With BLYP, we obtain for ordered Ga0.4Al0.6 (R-3m) a volume of 19.4 Å^3/atom. Calculations on Ni3Sc2Ca (P4/mmm) with vdW-DF yield a volume of 17.8 Å^3/atom. Calculations on alpha-SnWO4 ((100) biaxial strain, ε = +0.75%) with HSE06 yield an a-axis lattice constant of 5.632 angstrom, a unit-cell parameter b of 11.79 angstrom, a lattice parameter c of 5.068 angstrom, a mass density of 7.235 g/cm^3, a mean distance to the closest neighbouring atom of 1.883 angstrom and a distance from tin to the closest atom in its first coordination shell of 2.191 angstrom. Measurements on SnWO4 (Pnna) find a = 5.627, b = 11.649, c = 4.997 Å (diffraction, on the paper's own axes). With LDA, we obtain for ZnPd2Hf3 (P4mm) a calculated bandgap of 0.00 eV. Calculations on ordered Mg0.25Zn0.75O (P-4m2) with MACE-MPA-0 (machine-learned potential) (remark: without LO-TO splitting) yield a highest phonon wavenumber at q = 0 (without LO–TO splitting) of 568 1/cm. Calculations on InAuSb2 (Pmm2) with PBEsol yield a mass density of 9.806 g/cm^3, a mean distance to the closest neighbouring atom of 3.051 angstrom, an a-axis lattice constant of 3.178 angstrom and an average distance from the Sb site to its first coordination shell of 3.319 angstrom. Calculations on wurtzite GaAs (P63mc) (+4.5% shear strain between [0001] and [11-20]) with bond-order (force field) yield a total energy per atom referenced to zero strain of 5.382 meV atom⁻¹ and a shear component of the stress tensor of 1.683 GPa. Calculations on Ag2SiTe3 (P21/c) with r2SCAN yield an elastic-constant Debye temperature TD of 161.0 K. With PBEsol, we obtain for Al2GaN2P (Cm) ((100) biaxial strain, ε = +2.4%) a lowest Γ-point phonon frequency excluding acoustic modes (imaginary reported as negative) of 150.9 1/cm, a lattice thermal conductivity (κxx + κyy + κzz)/3 at 300 K of 35.24 W/m·K and an average lattice thermal conductivity of the isotopically pure crystal at 300 K of 36.15 W/m·K. With HSE12, we obtain for NiIr5 (P4/mmm) a volume of 13.3 Å^3/atom. Calculations on Cu5Fe4 (I4/mmm) with HSE06 (remark: doubtful: it relaxed to a cell whose proportions differ from the given one's by over 8%) yield a formation energy of 0.09 eV/atom. With rVV10, we obtain for LaHBr2 (R3m) (on the lattice of LaHCl2) (remark: without LO-TO splitting) a highest phonon wavenumber at q = 0 (without LO–TO splitting) of 1062 1/cm.